According to AM05+U, FeMg₂O₄ in #70 has a N(E) within ~0.4 eV of EF of 0.449 states/eV per atom, a spin polarisation of the electronic states near the Fermi level of 97.12 % and a maximum local spin moment of 3.900 Bohr magnetons. At the SG4 level, Li substituting for Zn (site 2 of 2) in HgZnTe2 in P2 (1 in 6) shows a theoretical largest energy gap near the Fermi level of 0.314 eV and a theoretical gap between the highest occupied and lowest unoccupied levels of 0.000 eV. According to SOGGA, a (101) film of Sr2Ag (about 10 Å thick, with Ba for the outermost Sr) has a N(E) within ~0.2 eV of EF of 0.944 states/eV per atom. At the hybrid DFT (HSE06) level, ZnNiPd₂Sc₄ in #166 shows a N(E) within ~0.4 eV of EF of 0.541 states/eV per atom. At the SOGGA level, the (010) surface of Cd3SeTe2 in Cc (13.5 Å film) shows an electron affinity (EA) of 4.2 eV. At the PET-MAD-S 1.6+D3(BJ) (machine-learned potential) level, the (010) surface of Ba3Al2Ge4 in C2/m (8.7 Å film) shows a surface energy of 1.0 J m-2. At the N12 level, substitutional P on the B site (P_B) (site 1 of 4) in NiFe₅B₆ in #38 (1/18 substitution) (remark: doubtful: it includes the strain energy of another functional's geometry) shows a substitution energy E_sub of 0.2 eV. At the r2SCAN+rVV10 level, the (110) face of PtTiGe₂ in #26 (8.9 Å slab) shows a N(E) within ~0.2 eV of EF of 0.544 states/eV per atom. At the MS-PBEl level, the (110) surface of YbHg in Pm-3m (15.6 Å film) (remark: doubtful) shows a N(E) within ~0.2 eV of EF of 0.609 states/eV per atom. At the MS-B86bl level, a neutral Os vacancy in HfOsP in P31m (27-atom cell, from the pure elements) (remark: doubtful: it includes the strain energy of another functional's geometry) shows a formation energy E_f of 0.8 eV. According to hybrid DFT (HSE06), Al₉Fe₂Ba in #191 has a N(E) within ~0.4 eV of EF of 0.456 states/eV per atom. According to DFT-PBEsol, a film with its surfaces parallel to the (110) planes of InCuAuHf (≈9 Å thick, Cu → Ni substitution at the outermost Cu sites) has a work function Φ of 4.4 eV. As measured, bulk In2S3 (beta, tetragonal, I41/amd) has a band gap of 2.0 eV (single crystal, optical absorption). According to DFT-PBEsol, the (11-20) surface of In2S3 in R-3c (9.9 Å film) has a theoretical E_gap of 0.6 eV. At the HISS level, the (010) face of ordered Mg₀.₅Zn₀.₅S in #62 (5.5 Å slab) shows a theoretical E_gap of 3.5 eV. At the DFT (LDA) level, substitutional Hf on the Mg site (Hf_Mg) (11-fold site) in beta′-Mg₉Si₅ (1/18 substitution) shows a N(E) within ~0.4 eV of EF of 0.261 states/eV per atom. At the DFT (r2SCAN) level, the (111) face of SnCu₃ in #221 (4.4 Å slab) shows a work function Φ of 4.5 eV. According to DFT-PBEsol, the (110) face of NiPt₄Co₂Fe₃ in #25 (6.4 Å slab) has a magnetic moment of 1.5 μB per atom. According to hybrid DFT (HSE06), Sn substituting for Zr in La2Zr2O7 in Fd-3m (1 in 8) has a cell parameter a of 10.77 angstrom, a mean distance between the dopant and its 6 nearest neighbours of 2.072 angstrom and a relative variation of the volume per atom of -0.259 %. At the r2SCAN+rVV10 level, a neutral Ti vacancy (site 1 of 5) in Ti5Pt4NiGe5 in Cm (45-atom cell) (remark: doubtful) shows a total spin magnetic moment of the cell of 1.927 Bohr magnetons. According to DFT (r2SCAN), AuSbTe in #12 has a N(E) within ~0.4 eV of EF of 0.265 states/eV per atom. At the BEEF-vdW level, the (101̄0) face of Ti₅Zr in #189 (4.4 Å slab) (remark: doubtful: it includes the strain energy of another functional's geometry) shows a surface energy of 2.0 J m-2. At the DFT-PBEsol level, Sn₄Ir₄Zr₃Hf in #6 shows a N(E) within ~0.4 eV of EF of 0.501 states/eV per atom and an energy of mixing ΔE_mix (reference states: HfIrSn and ZrIrSn, both in space group Pnma) of 0.017 meV per atom. According to hybrid DFT (HSE06), a neutral In antisite on the Sb site (In_Sb) (next to 2 Ga and 2 In) in GaInAsSb in #8 (supercell of 36 atoms) has a theoretical gap between the highest occupied and lowest unoccupied levels of 0.149 eV. According to r2SCAN+rVV10, Si substituting for P in chalcopyrite ZnSnP2 in I-42d (1 in 16) (remark: doubtful: it includes the strain energy of another functional's geometry) has a substitution energy E_sub of 1.6 eV.